DFT results

Within DFT (PBEsol), neutral hydrogen in an interstitial position in Y2Sc2InN5 (space group C2/m) (supercell size: 30 atoms, reference: pure elements) (remark: doubtful: it includes the strain energy of another functional's geometry) is found to have a formation energy E_f of 0.53 eV.
Vanadium on the silicon site (site 3 of 3) in TaSiC2 (space group P3m1) (1/9 substitution) was studied in DFT (PBEsol), where its substitution energy equals 0.14 eV.
Within HSE06@PBE, a (001) slab of scheelite-type ZrGeO4 (7.9 Å thin film) is found to have a computed lowest direct band-gap energy E_dir of 5.842 eV.
A neutral N vacancy (site 3 of 4) in Ge3Si3N8 (space group Imm2) (28-atom cell, from the pure elements) was studied in DFT (LDA) (remark: doubtful: it includes the strain energy of another functional's geometry), where its formation energy E_f equals 4.62 eV.
A (100) slab of Zr4CAs4 (space group I4/mmm) (9.3 Å thin film) was studied in DFT (PBE), where its VBM depth below vacuum equals 4.43 eV.
A sheet of alpha-GeSe (space group Pnma) (2 layers) was studied in hybrid DFT (HSE06), where its VBM depth below vacuum equals 4.85 eV. In experiments on GeSe (orthorhombic layered, Pnma), the ionisation energy is 5.48 eV (XPS).
Within PBEsol+D3(BJ), a (0001) slab of corundum-type In2O3 (9.8 Å thin film) is found to have a computed lowest direct band-gap energy E_dir of 1.290 eV. As measured, bulk In2O3 (cubic, Ia-3) has a band gap of 2.8 eV.
A two-dimensional structure of BN (space group Fmm2) (4-layer) was studied in r²SCAN+rVV10, where its CBM depth below vacuum equals 1.74 eV. Experiment gives BN (cubic, F-43m) an electron affinity of -0.3 eV.
Within PBEsol+D3(BJ), Bi4Sb4SeSTe10 (space group P1) is found to have a ΔHf of -0.19 eV atom⁻¹.
In3GaScAlN6 (space group Cm) was studied in MACE-MPA-0 (machine-learned potential), where its cell volume per atom equals 14.1 Å³ per atom.
Within vdW-DF2, silicon on the nitrogen site (site 1 of 6) in In5AlN6 (space group P3m1) (1/18 substitution) (remark: doubtful: it includes the strain energy of another functional's geometry) is found to have a substitution energy of 3.08 eV.
The (11-20) surface of rhombohedral Bi (space group R-3m) (6.9 Å film) was studied in DFT (PBE), where its computed E_gap equals 0.18 eV. Experimentally, bulk Bi (R-3m) has a smallest direct gap of 0.01 eV (semimetal, gap at L point, approximate).